Compound; Symmetry; Case; Method; Remark; Result; measured
CaSi7N10; #7; phosphorus substituting for silicon; the study of a defect in HSE06 (with r²SCAN's lattice and size correction); -; "HSE06 defect acceptor level above the VBM 3.70 eV; ionisation energy of the defect's deepest level with respect to the nearer band edge (HSE06) 1.40 eV; dopant donor level below the CBM (HSE06) 1.40 eV"; -
Sn5V3O12F; #176; -; r²SCAN; -; V/N 15.9 Å^3/atom; -
Ca3Pd4As4; #47; (112) surface plane; RPBE; on (112); DFT-RPBE O2 dissociation barrier starting from the gas-phase molecule 0.00 eV; -
Ag2BiCuSe4; #121; (114) surface plane; r²SCAN+rVV10; perhaps lowered by a distortion; E_surf 0.42 J/m^2; -
Sc12Al11AsN24; #6; (010) surface plane; r²SCAN; -; E_surf 1.39 J/m^2; -
Ca7Zn24PtO32; P1; -; B3LYP; -; "volumetric mass density 4.94 g cm⁻³; energy above the lowest-energy combination of other phases 107 meV per atom"; -
half-Heusler NbRuSb; -; -; r²SCAN+rVV10; -; "G 74 GPa; elastic modulus 197 GPa"; -
Hf2Ga; #140; -; r²SCAN; -; V/N 19.6 Å^3/atom; volume = 19.74 Å³/atom (diffraction)
monoclinic bismuth scandate; -; -; HSE; -; "high-frequency dielectric constant 4.82; lowest zone-center optical phonon frequency 52 cm-1; highest Γ-point phonon frequency including LO–TO splitting 667 cm-1"; -
Bi4CrSi5O18; #6; -; HSE; -; formation enthalpy -2.19 eV/atom; -
TiTaMo; #12; (20-1) surface plane; RPBE; -; adsorption energy of atomic hydrogen at the GGA-RPBE level -0.817 eV; -
La5AgTe4; #87; -; r²SCAN; -; "G 25 GPa; elastic modulus 66 GPa"; -